Calculated properties

When Zn2SiO4 in R-3 is calculated with PET-MAD (a learned potential that was trained on r2SCAN), at its own relaxed structure and not DFT's, the average volume per atom is 12.4 Å³/atom. In experiments on it, the volume is 12.42 Å³/atom (diffraction).